With GGA-PBE, we obtain for Sc3FeSi2 (space group Pnma) an a-axis lattice constant of 10.76 Å, a unit-cell edge length b of 4.076 Å and a c-axis lattice parameter of 9.627 Å.

With PBEsol+D3(BJ), we obtain for BaZrTe6 (space group Amm2) ((001)-plane biaxial strain: +3%) a DOS within ~0.2 eV of EF of 0.491 states/eV per atom.

Calculations on rhombohedral potassium metaniobate (uniaxially strained by -0.8% along [11-20]) with PET-OMAD-S (machine-learned potential) (remark: without LO-TO splitting) yield a highest Γ-point phonon frequency of 564 1/cm. As measured, unstrained KNbO3 (R3m) has a highest zone-centre phonon of 600 cm⁻¹ (A1(TO) frequency).

With GGA-PBEsol, we obtain for a two-dimensional (2D) nanosheet of Sn4S5Te2Se (+1% in-plane biaxial strain) a DOS within ~0.2 eV of EF of 0.155 states/eV per atom.

Calculations on PbSi2Ge3 (space group C222_1) with PET-MAD-S 1.6 (machine-learned potential) yield a V/N of 24.4 Å³/atom.

Calculations on Hf2ZrTi2N5 (space group Cm) ((010)-plane biaxial strain: +1.2%) with GGA-PBE (remark: doubtful) yield a strain energy of 5.357 meV atom⁻¹.

With MACE-MPA-0 (machine-learned potential), we obtain for Bi3Sb5 (space group R3m) an E_form of 0.00 eV/atom.

With HSE06@PBE, we obtain for hafnium(IV) silicate (space group I4_1md) a calculated Eg of 5.29 eV. Measurements on HfSiO4 (amorphous) find a band gap of 6.0 eV.

With GGA-PBEsol, we obtain for Cu2InGaO4 (space group P-3m1) (+1% uniaxial strain along [0001]) an a-axis lattice constant of 3.125 Å, a c-axis lattice parameter of 11.66 Å, a ρ of 6.325 g/cm^3, an average nearest-neighbour interatomic distance of 1.909 Å, a shortest bond length from O to its first coordination sphere of 1.844 Å and a longest O bond length in the first coordination shell of 2.048 Å.

With revPBE, we obtain for Al3NAs2 (space group P3m1) (remark: doubtful: it includes the strain energy of another functional's geometry) an E_form of -0.36 eV/atom.

Calculations on TiTaRu4 (space group F-43m) with MACE-MPA-0 (machine-learned potential) yield an E_form of -0.11 eV/atom.

With PET-OMat-S (machine-learned potential), we obtain for zinc-blende GaP (space group F-43m) (-2% biaxial strain in the (001) plane) (remark: without LO-TO splitting) a highest Γ-point phonon frequency of 357 1/cm. In experiments on unstrained GaP (zinc blende, F-43m), the highest zone-centre phonon is 367 cm⁻¹ (Raman spectroscopy).

Calculations on CdP2SnS6 (space group R-3) (R-3 ordered phase, 0% dissimilar pairs) with rev-vdW-DF2 yield a V/N of 23.0 Å³/atom.

With r²SCAN+rVV10, we obtain for 1T-titanium(IV) telluride (space group P-3m1) (remark: without LO-TO splitting) a highest Γ-point phonon frequency of 270 1/cm.

With GGA-PBEsol, we obtain for La2Ru3Fe3Si4 (space group P2/m) an E_form of -0.58 eV/atom.

With r²SCAN, we obtain for wurtzite AlN (space group P63mc) a bulk modulus B0 of 212 GPa. When it is measured, the bulk modulus is 210 GPa (wurtzite, 300 K).

With HSE06, we obtain for a two-dimensional (2D) nanosheet of WMoSe4 (+1.5% uniaxial strain along the shortest lattice vector) a calculated Eg of 2.06 eV.

With MACE-MPA-0 (machine-learned potential), we obtain for Ti2NbMo3 (space group Cmmm) ((001)-plane biaxial strain: -1.2%) a V/N of 16.1 Å³/atom.

With PBE+U, we obtain for Ca2FeO3F (space group P4/nmm) a net spin moment of 0.00 μ_B/atom.

Calculations on barium silicide (space group P6/mmm) with GGA-PBEsol yield a V/N of 24.1 Å³/atom. In the lab, BaSi2 (P6/mmm) shows a volume of 26.87 Å³/atom (diffraction).

With SevenNet-l3i5 (machine-learned potential), we obtain for HfMoN2 (space group P-3m1) a bulk modulus B0 of 349 GPa.

Calculations on WMo3S8 (space group Pmm2) (under biaxial strain of +2% in the (010) plane, other dimensions fixed) with GFN1-xTB (tight binding) (remark: doubtful: it relaxed to a cell whose proportions differ from the given one's by over 8%) yield a CBM effective mass of 0.79 mₑ.

Calculations on TiMo3Se8 (space group P-6m2) with rev-vdW-DF2 yield a V/N of 20.8 Å³/atom.

Calculations on ScInGa2O6 (space group R3) (under biaxial strain of +2.4% in the (0001) plane, other dimensions fixed) with SevenNet-l3i5 (machine-learned potential) yield a strain energy of 17.42 meV atom⁻¹ and a half-trace of the in-plane stress tensor (compression negative) of 9.749 GPa.

With GW (G₀W₀@PBE), we obtain for c-hafnium(IV) oxide a calculated smallest direct gap of 5.372 eV. Experimentally, HfO2 (phase not stated) has a smallest direct gap of 5.9 eV.

With PET-OMAD-S (machine-learned potential), we obtain for SiIn (space group P63mc) an E_form of 0.48 eV/atom.

Calculations on SrNiOS (space group Pmmm) with GGA-PBE yield a V/N of 18.2 Å³/atom.

With PET-OMat-S (machine-learned potential), we obtain for CrFeNi2P2 (space group P-62m) (+3% biaxial strain in the (0001) plane) a strain energy of 16.33 meV atom⁻¹ and a half-trace of the in-plane stress tensor (compression negative) of 7.174 GPa.

Calculations on Sn2Pb2SSe3 (space group Pm) (at 2 GPa) with SCAN yield an orientationally averaged effective hole mass (harmonic average) of 0.203 mₑ.

Calculations on rutile titanium(IV) oxide (space group P4_2/mnm) (at 5 GPa) with HSEsol yield a calculated Eg of 3.24 eV. Measurements on TiO2 (rutile, P42/mnm) at ambient pressure find a band gap of 3.06 eV (direct).

Calculations on Sc4Co7Ge6 (space group Im-3m) (under uniaxial strain of +1.6% in the [111] direction, other dimensions fixed) with GGA-PBEsol yield a DOS within ~0.4 eV of EF of 0.601 states/eV per atom.

Calculations on Cs3AuTe (space group P6_3/mmc) (at 4 GPa) with HSE06@PBE yield a calculated Eg of 0.85 eV.